Calculated properties

As measured, SnZnO3 (R-3) has a band gap of 3.7 eV (powder, optical absorption). We ran LDA on ilmenite-type SnZnO₃ (R-3) and found that its calculated band gap Eg is 1.53 eV.
When Ga₂Co₂S₅ (P6₃/mmc) is calculated with PBEsol+DMFT, the calculated band gap Eg is 0.00 eV.
When AuCu2Al (P21/m) is calculated with PBEsol, the calculated band gap Eg is 0.00 eV.
When Li2RaGeSe4 (I-42m) is calculated with sX-LDA, the calculated band gap Eg is 1.96 eV.
Experiment gives Al0.5In0.5P (alloy, F-43m) a smallest direct gap of 2.61 eV (film, 6e+17 carriers per cm³, p-type cladding layer in laser structure, photoreflectance). When InAlP2 (P3m1) is calculated with PBEsol, the calculated band gap Eg is 1.26 eV.
When La₂CF₂ (R-3m) is calculated with GW (G0W0@r2SCAN), the calculated band gap Eg is 1.46 eV.
When CuPo (F-43m) is calculated with HSE06, the calculated band gap Eg is 0.00 eV.
We ran LDA on Fe₆Si (R-3m) (pressurized to 7.5 GPa) and found that its calculated band gap Eg is 0.00 eV.
When NbLi₃S₂Se₂ (Cmm2) (+1.6% biaxial strain parallel to (100)) is calculated with r2SCANh, the calculated band gap Eg is 3.42 eV.
We ran HSE06 on SnPb₄S₃Se₂ (I4/mmm) (uniaxial strain ε = +1% along [110]) and found that its calculated band gap Eg is 0.52 eV.
We ran PBEsol+DMFT on NaCu2VS4 (P-42m) (+1.2% uniaxial strain along [110]) and found that its calculated band gap Eg is 1.15 eV.
We ran MS1 on ZrLa₂O₂ (I4/mmm) and found that its calculated band gap Eg is 0.00 eV.
When Pd₄Sr₂As₃Sb (P-4m2) is calculated with r2SCAN, the calculated band gap Eg is 0.00 eV.
We ran r2SCAN on UCdO4 (R-3m) and found that its calculated band gap Eg is 2.26 eV.
When BaPb6 (Cmcm) is calculated with PBEsol, the calculated band gap Eg is 0.00 eV.
We ran rMS-RPBEl on Bi₄Au₄Sr (I4/m) and found that its calculated band gap Eg is 0.00 eV.